{"compound": "GaInY2O6", "space_group": "P-6m2", "method": "PBEsol", "directionally averaged hole effective mass (harmonic mean) [mₑ]": 1.148}
{"compound": "rock-salt InSb", "space_group": "Fm-3m", "system": "+1.5% biaxial strain in the (001) plane, other dimensions held", "method": "SevenNet-l3i5 (machine-learned potential)", "remark": "without LO-TO splitting", "highest Γ-point phonon frequency [cm^-1]": 46, "measured": "unstrained InSb (zincblende, F-43m): highest zone-centre phonon 179.6 cm⁻¹ (300 K, polarized micro-Raman)"}
{"compound": "GaAlCu2O4", "space_group": "Imm2", "system": "-0.5% biaxial strain parallel to (001)", "method": "LDA", "remark": "doubtful", "directionally averaged hole effective mass (harmonic mean) [mₑ]": 2.269}
{"compound": "Zn2SeTe", "space_group": "R3m", "system": "+1% biaxial strain parallel to (0001)", "method": "PET-OMat-S (machine-learned potential)", "energy relative to the unstrained structure [meV/atom]": 1.677, "mean in-plane stress (negative in compression) [GPa]": 0.977}
{"compound": "Zr2Hf3N5", "space_group": "Immm", "method": "PET-OMat-S (machine-learned potential)", "volume per atom [Å³ per atom]": 11.8}
{"compound": "ZrHfCN", "space_group": "R3m", "system": "+3% biaxial strain parallel to (0001)", "method": "SevenNet-l3i5 (machine-learned potential)", "energy relative to the unstrained structure [meV/atom]": 29.84, "mean in-plane stress (negative in compression) [GPa]": 12.31}
{"compound": "Cd2Mg2I5Cl3", "system": "2D slab, biaxial strain ε∥ = +1%", "method": "PBEsol", "calculated band gap Eg [eV]": 2.18}
{"compound": "InBNSb", "space_group": "P3m1", "method": "LDA", "remark": "doubtful: it includes the strain energy of another functional's geometry", "heat of formation [eV/atom]": 0.04}
{"compound": "Zr2PbBaO6", "space_group": "P4/mmm", "method": "PET-OMat-S+D3(BJ) (machine-learned potential)", "B0 [GPa]": 158}
{"compound": "YScInN3", "space_group": "C2/m", "system": "at 16 GPa", "method": "WC", "directionally averaged hole effective mass (harmonic mean) [mₑ]": 0.552}
{"compound": "cubic CsI", "method": "PBE", "calculated lowest direct bandgap [eV]": 3.779, "measured": "band gap 6.1 eV (300 K, Tl-activated scintillator)"}
{"compound": "ZrHfSe4", "space_group": "P-4m2", "system": "1 GPa", "method": "PET-OMAD-S (machine-learned potential)", "remark": "without LO-TO splitting", "highest Γ-point phonon frequency [cm^-1]": 238}
{"compound": "TiZr2C", "space_group": "P6_3/mmc", "method": "SevenNet-0 (machine-learned potential)", "shear modulus (VRH average) [GPa]": 29.32, "E_VRH [GPa]": 80.46, "elastic stiffness c11 [GPa]": 180.0, "elastic stiffness c12 [GPa]": 83.17, "elastic stiffness c13 [GPa]": 76.06, "elastic stiffness c33 [GPa]": 129.8}
{"compound": "Ba5P4", "space_group": "Pnma", "method": "PBE", "calculated band gap Eg [eV]": 0.88}
{"compound": "TeI2", "space_group": "P4_2/mnm", "system": "2 GPa", "method": "PBE+D3+SOC", "volume per atom [Å³ per atom]": 40.0}
{"compound": "AlIn2As3", "space_group": "P3m1", "method": "rSCAN", "remark": "doubtful: it includes the strain energy of another functional's geometry", "heat of formation [eV/atom]": -0.44}
{"compound": "Ga2In2SSe3", "space_group": "P3m1", "system": "+3% biaxial strain parallel to (0001)", "method": "PBE+D3(BJ)", "energy relative to the unstrained structure [meV/atom]": 12.12, "mean in-plane stress (negative in compression) [GPa]": 2.381}
{"compound": "CrRb3Ge2O7", "space_group": "P6_3/mmc", "method": "PBE+U", "volume per atom [Å³ per atom]": 16.0}
{"compound": "SnGe3O8", "space_group": "Immm", "system": "+2.4% axial strain along [010] at fixed cross-section", "method": "PBEsol", "me* [mₑ]": 0.19}
{"compound": "AlGa2N3", "space_group": "P6_3mc", "method": "SevenNet-0 (machine-learned potential)", "volume per atom [Å³ per atom]": 11.3}
{"compound": "CdSiTe2", "space_group": "P-6m2", "method": "r²SCAN+rVV10", "remark": "doubtful", "density of states within about 0.2 eV of the Fermi energy [states/eV per atom]": 0.082}
{"compound": "ZrSi", "space_group": "P6_3/mmc", "system": "+1.6% biaxial strain parallel to (0001)", "method": "PBEsol", "calculated band gap Eg [eV]": 0.00, "measured": "unstrained ZrSi (phase not stated): band gap 0 eV (metallic, no gap)"}
{"compound": "YDy", "space_group": "P-6m2", "system": "+2.4% axial strain along [0001] at fixed cross-section", "method": "LDA", "total magnetic moment per atom [μB per atom]": 2.33}
{"compound": "Ga5In5NiLa2", "space_group": "I-4m2", "method": "AM05", "density of states within about 0.4 eV of the Fermi energy [states/eV per atom]": 0.384}